First-principles data

Compound	Space group	System	measured	Method	Computed energy band gap [eV]
MgSiN2	P3m1	-	MgSiN2 (Pna21): band gap = 5.6 eV (X-ray emission and absorption)	SCAN	2.16
LaY₅Nb₂O₁₄	C2/m	-	-	DFT (PBEsol)	2.94
Pb₂ZrHfO₆	Pmm2	-	-	DFT (PBE)	2.23
Sn2S3Se	Pm	-	-	HSE06@PBE	1.36
Zr₂InC MAX phase (101̄0)	-	5.8 Å thin film	-	r2SCAN meta-GGA	0.00
TiSiC₂ (112̄0)	R3m	9.5 Å thin film	-	DFT-LDA	0.72
zircon-type HfSiO₄	-	-	HfSiO4 (amorphous): band gap = 6.0 eV	DFT (PBEsol)	5.38
scheelite-type HfGeO₄	-	-	-	HSE06@PBE	6.24
MoWP₂Br₂	-	2D form	-	HSE06 hybrid DFT	0.87
AuAg (112̄0)	P6̄m2	4.4 Å thin film	-	PBEsol+D3(BJ)	0.00
W₂MoGeSi₅ (010)	Cm	4.6 Å thin film	-	DFT (PBEsol)	0.00
Cu₅Zn₂ (112̄0)	R3̄m	3.9 Å thin film	-	DFT (PBE)	0.00
ScInAl₂O₆	R3	-	-	HSE06 hybrid DFT	5.26
Ta2Se5	Pmmn	sheet, 2 layers	-	r²SCAN+rVV10	0.88
Zn₃Al₂Si₃N₈	Pm	-	-	DFT (PBEsol)	1.94
In₂AlPAs₂	P3m1	-	-	DFT (PBE)	0.36
TiSSe	-	2D form	-	r2SCAN meta-GGA	0.00
WMoS₄	Pmma	2D form, 1 layer thick	WMoS4 (alloy, P63/mmc): band gap = 2.2 eV (1 layer, 300 K, scanning tunnelling spectroscopy)	PBE0@PBE	3.07
SnSiO₄	C222₁	-	-	DFT (PBE)	2.94
1T-HfS₂	-	2D form, 1 layer thick	HfS2 (P-3m1): band gap = 2.06 eV (an indirect gap, at 20 K, by optical transmittance and thermoreflectance, on a single crystal)	DFT (PBEsol)	1.10
Cd₃ZnTe₃S	R3m	-	-	HSE06@PBE	1.44
GdPt₃ (111)	Pm3̄m	9.4 Å thin film	-	DFT (PBEsol)	0.00
Ti2PdZn	P4mm	(110) surface, 9.0 Å film	-	DFT (PBE)	0.00
Ba₂ZnWO₆	Fm3̄m	-	-	HSE06 hybrid DFT	4.00